Within r2SCAN, LaPtIn (P-62m) is found to have a calculated electronic band gap of 0.00 eV. As measured, it has a band gap of 0 eV (a metal, no gap).

Within HSE06@PBE, the (001) surface of GaAlS3 (C2/m) (20.3 Å film) is found to have a calculated electronic band gap of 2.65 eV.

Within HSE06@PBE, a 2D sheet of SrH4O3 (Pmc21, No. 26) (2 ML) is found to have a calculated electronic band gap of 5.82 eV.

Within PBEsol+D3, ordered Cd0.5Zn0.5O (R3m, No. 160) is found to have a calculated electronic band gap of 0.00 eV.